| crystal | space group | system | functional | result | measured |
|---|---|---|---|---|---|
| hexagonal TeTm$_{8}$ | No. 189 | - | r²SCAN | bulk modulus B$_{0}$ 50 GPa | - |
| tetragonal CsLaTe$_{4}$ (111) surface | No. 125 | - | r²SCAN | surface formation energy 0.3 J/m2 | - |
| monoclinic GdO$_{4}$Rb$_{2}$Sc | No. 10 | - | PBEsol, at the ground state's structure | estimated energy of the trivalent cerium 5d state below the bottom of the conduction band 0.06 eV | - |
| Dy10TiSi9O34 | Cm | - | r²SCAN | energy relative to competing phases 36 meV/atom | - |
| rhombohedral magnesium metavanadate (MgV$_{2}$O$_{6}$) | No. 148 | - | r²SCAN | cell volume per atom 12 Å3/atom | MgV2O6 (C2/m): volume 11.28 Å³/atom (diffraction) |
| tetragonal Al$_{2}$CuLiSe$_{4}$ | No. 82 | - | r²SCAN+rVV10 | shear modulus of elasticity 25 GPa; elastic modulus 66 GPa | - |
| tetragonal Bi$_{4}$LaPd$_{15}$ | No. 123 | - | r²SCAN | shear modulus of elasticity 36 GPa; elastic modulus 99 GPa | - |
| chalcopyrite cadmium germanium arsenide | No. 122 | - | HSE06 | calculated smallest valence-to-conduction band separation at the same k-point 0.44 eV; calculated energy gap including spin-orbit interaction 0.38 eV | band gap 0.53 eV, band gap 0.57 eV |
| orthorhombic NiSiV (101) surface | No. 62 | - | r²SCAN | work function 4.2 eV | - |
| Li2Ba2Mg2Al2GeSiN8 | C2 | - | DD-r²SCANH with spin-orbit coupling | calculated energy gap 4.2 eV | - |
| TaWCoBi | Cmcm | - | r²SCAN | cell volume per atom 19 Å3/atom | - |
| tetragonal CdCs$_{2}$GeSe$_{4}$ | No. 121 | - | HSE06+D3 | calculated smallest valence-to-conduction band separation at the same k-point 3.02 eV; mass density 5.22 g/cm^3 | - |
| Pt6B | C2/c | - | r²SCAN | bulk modulus B$_{0}$ 248 GPa | - |
| Ir3Te8 | R-3 | - | r²SCAN | shear modulus of elasticity 55 GPa; elastic modulus 133 GPa | - |
| hexagonal CNTa$_{2}$ | No. 194 | dilute Cu dopant | r²SCAN | Cu solution energy E$_{sol}$ 1.14 eV; solution energy of Cu referenced to its chemical potential at saturation 1.14 eV; change in supercell volume due to one Cu atom -1.5 Å3; change in heat of solution ΔH$_{sol}$ on going from the elemental reference to saturation 0.00 eV | - |
| monoclinic HfS$_{3}$Zr | No. 12 | - | r²SCAN | shear modulus of elasticity 52 GPa; elastic modulus 131 GPa | - |
| orthorhombic GeMgNiO$_{4}$ | No. 74 | - | r²SCAN+U | mass density 5.21 g/cm^3; energy relative to competing phases -9 meV/atom | - |
| tetragonal MgNiO$_{2}$ | No. 123 | - | HSE06 | cell volume per atom 9 Å3/atom | - |
| trigonal N$_{5}$Ru$_{2}$Zr$_{8}$ (01$\bar{1}$2) surface | No. 164 | - | r²SCAN | work function 3.4 eV | - |
| triclinic CGe$_{7}$In$_{7}$O$_{28}$Y | No. 1 | - | r²SCAN | magnetic moment 0.0 Bohr magnetons per atom | - |
| hexagonal CReW | No. 186 | - | r²SCAN | magnetic moment 0.0 Bohr magnetons per atom | - |
| AlSi2C2N | Pmn21 | - | GW (G₀W₀@r²SCAN) | calculated energy gap 2.7 eV | - |
| tetragonal Be$_{3}$N$_{10}$Si$_{5}$Zn$_{2}$ | No. 82 | - | r²SCAN | shear modulus of elasticity 157 GPa; elastic modulus 382 GPa | - |
| monoclinic K$_{2}$S$_{11}$ | No. 5 | - | r²SCAN+rVV10 | calculated energy gap 1.7 eV | - |
| cubic Be$_{5}$Os | No. 216 | - | r²SCAN | cell volume per atom 9 Å3/atom | - |
| Si4O7 | C2/c | - | r²SCAN | cell volume per atom 11 Å3/atom | - |
| hexagonal Al$_{3}$Lu$_{2}$Ru (10$\bar{1}$0) surface | No. 194 | - | r²SCAN | surface formation energy 1.5 J/m2 | - |
| rhombohedral Ag$_{12}$Au$_{7}$IrZn$_{8}$ (01$\bar{1}$2) surface | No. 160 | - | r²SCAN | surface formation energy 0.9 J/m2 | - |
| hexagonal N$_{2}$WZn | No. 186 | - | r²SCANh | cell volume per atom 10 Å3/atom | - |
| hexagonal B$_{2}$Co$_{3}$Hf (30$\bar{3}$1) surface | No. 191 | NM calculation | r²SCAN | surface formation energy 3.1 J/m2 | - |
| monoclinic O$_{12}$Pb$_{3}$TiZr$_{2}$ | No. 13 | - | DD-RSH-CAM with spin-orbit coupling | calculated energy gap 4.0 eV | - |
| cubic NaSbSe$_{2}$ | No. 227 | - | r²SCAN+rVV10 | ionisation energy of a hydrogen-like donor 0.1 meV; effective Bohr radius of a hydrogenic donor 431.0 Å; ε$_{static}$ (point-charge screening) 280.2 | - |